Within r2SCAN+D3(BJ)-ATM, Nb2Ti2CN3 (Pm) (on the lattice of Nb2W2CN3) is found to have a DOS near EF (about ±0.2 eV) of 0.398 states/eV per atom, an electron spin polarization in an energy window around EF of 28.45 % and a maximum local spin moment of 0.515 Bohr magnetons.
Within HSE06, Mo2InRbO8 (P-3m1, no. 164) is found to have a theoretical minimum direct energy gap of 5.848 eV.
Within r2SCAN, K2Na2OSe (P4mm) (-0.8% biaxial strain in the (100) plane) is found to have a min. optical phonon freq. at Γ (imag. as negative) of -34.32 cm-1, a one-third of the trace of the high-frequency dielectric tensor of 3.369 and a long-wavelength index of refraction (isotropic average) of 1.835.
Ni2CuMg3 (P-3m1) was studied in PET-OMat-S (machine-learned potential), where its B0 equals 84 GPa.
Within rVV10, ordered As2Se1.5Te1.5 (Cm, no. 8) ((100) plane strained biaxially by -1%) is found to have a strain energy of 1.442 meV/atom and a mean in-plane stress σ∥ (positive = tensile) of -0.871 GPa.
Pt4Ni3Al (I4/mmm, no. 139) was studied in PET-OMat-S (machine-learned potential), where its Debye temperature ΘD from the average sound velocity equals 322.6 K.
In3ScO6 (R3, no. 146) was studied in SevenNet-0 (machine-learned potential), where its B0 equals 156 GPa.
AlAuSe2 (P2/c, no. 13) was studied in PBEsol, where its harmonic mean of the directional hole effective masses equals 0.371 m_e, its Voigt–Reuss–Hill shear modulus equals 24.69 GPa, its Hill Young's modulus EH equals 65.62 GPa, its ω_max(Γ) of the simulation cell equals 375.8 cm-1, its isotropic Poisson ratio (VRH) equals 0.329 and its aggregate compressional wave velocity VP equals 3.624 km s⁻¹.
Cu2NaKSe2 (P-3m1, no. 164) was studied in WC, where its theoretical E_gap equals 0.27 eV.
Within r2SCAN-L, WSSe (P-6m2) is found to have a theoretical E_gap of 0.92 eV. As measured, WSSe (P3m1) has an optical gap of 1.9 eV (film, 1 layer, 0 K, photoluminescence).
InGa3PSb3 (P3m1) (-1% uniaxial strain along [0001]) was studied in PET-OMat-S (machine-learned potential), where its strain energy equals 0.812 meV/atom and its uniaxial normal stress (compression negative) equals -0.857 GPa.
Mg2BiAsP2 (P1) was studied in SCAN+rVV10, where its volume equals 24.1 Å^3/atom.
pseudocubic Si3P4 (P-43m, no. 215) (+1.5% biaxial (110) strain at constant perpendicular cell length) was studied in PBEsol, where its strain energy equals 4.715 meV/atom and its mean in-plane stress σ∥ (positive = tensile) equals 2.719 GPa.
CoRhCaP2 (I-4m2, no. 119) was studied in PBEsol+SOC, where its magnetic moment equals 0.17 μB/atom.
Ta3Ti (Cmcm, no. 63) was studied in PBEsol (remark: doubtful), where its λep equals 1.492 and its conduction-electron mean free path at room temperature equals 1.455 nm.
La2Co2NiPtAs4 (C222) was studied in MACE-MPA-0 (machine-learned potential), where its volume equals 17.9 Å^3/atom.
MoV2TaS6 (R3, no. 146) (at p = 5 GPa) was studied in PBEsol+SOC, where its DOS near EF (about ±0.2 eV) equals 0.730 states/eV per atom.
ReKCl6 (R-3, no. 148) was studied in PBEsol, where its min. optical phonon freq. at Γ (imag. as negative) equals 40.46 cm-1.
Within PBEsol, Ag2Cd2In2TeSe5 (P1) (on the lattice of Ag2Zn2In2TeSe5) (remark: doubtful: the gap is so narrow that the bands may be crossed or inverted) is found to have a theoretical E_gap of 0.06 eV.
ZnMoTi2 (Fm-3m, no. 225) was studied in r2SCAN, where its ΔEf equals -0.18 eV per atom.
Within Stillinger-Weber (force field), Cd2Hg3SSeTe3 (Cm) is found to have a volume of 30.6 Å^3/atom.
ZnSc2O4 (R3m, no. 160) was studied in PBEsol0, where its theoretical minimum direct energy gap equals 5.335 eV.
Within LDA, RuO4 (C2/c, no. 15) (at p = 1.5 GPa) is found to have a theoretical minimum direct energy gap of 2.331 eV.
ordered SrBr0.75Cl1.25 (Pm, no. 6) (sheared by +5.4% between the [100] and [010] axes) was studied in PBEsol, where its min. optical phonon freq. at Γ (imag. as negative) equals 28.82 cm-1, its one-third of the trace of the high-frequency dielectric tensor equals 3.003 and its long-wavelength index of refraction (isotropic average) equals 1.733.
ZnTi2N MAX phase (ε_[1-100] = +2.4%, uniaxial) was studied in r2SCAN, where its volume equals 13.2 Å^3/atom.
Within r2SCAN-L, VMoIr6 (Fm-3m) (remark: doubtful: it includes the strain energy of another functional's geometry) is found to have a ΔE_mix vs. Pm-3m VIr3 and Pm-3m MoIr3 of -2.191 meV/atom.
Rb2NaTiOF5 (I4mm) was studied in PBEsol, where its one-third of the trace of the high-frequency dielectric tensor equals 2.422, its long-wavelength index of refraction (isotropic average) equals 1.556 and its signed birefringence (nε − nω) equals 0.046.
BaCaRh2Ge2 (P4mm) was studied in PET-OMat-S (machine-learned potential), where its ΔEf equals -0.70 eV per atom.
Within PBEsol, Y3PS2 (P-3m1, no. 164) is found to have a C33 of 147.2 GPa, a C44 of 84.11 GPa, a direction-averaged Drude plasma frequency of 5.639 eV, an intraband plasma energy for polarisation parallel to the basal plane of 5.718 eV, an unscreened plasma frequency along c of 5.477 eV and a directionally averaged resistivity–mean free path product of 13.40 10⁻¹⁶ Ω m².
Within HSE06+D3(BJ), AuAlS2 (Pccm) is found to have a theoretical minimum direct energy gap of 2.623 eV.
TaRb2CsSe4 (I-42m, no. 121) was studied in HSE06, where its theoretical E_gap equals 2.94 eV.
Within HSE06, Ga3Ni2Co (P4/mmm, no. 123) is found to have a theoretical E_gap of 0.00 eV.